First-principles data

Compound; Space group; Theory; Result; experimental value
Ca3Al; Pm-3m; DFT-r2SCAN; mean atomic volume 32 A^3/atom; -
cubic La2O3; -; r2SCAN, at 300 K with vibrations; equilibrium volume at 300 K (r2SCAN + phonons) 18.58 A^3/atom; volume 18.62 Å³/atom (diffraction)